compound; space group; method; computed band gap [eV]; observed
Cu8HfSn3S12; P1, triclinic; B3LYP; 1.29; -
SrZn2N2; P-3m1; HSE06; 1.65; band gap 1.6 eV (powder)
La4GeSe3; I4/mmm, tetragonal; PBEsol; 0.00; -
Ag8Mg3PdGa4F28; P1; HSE06; 3.73; -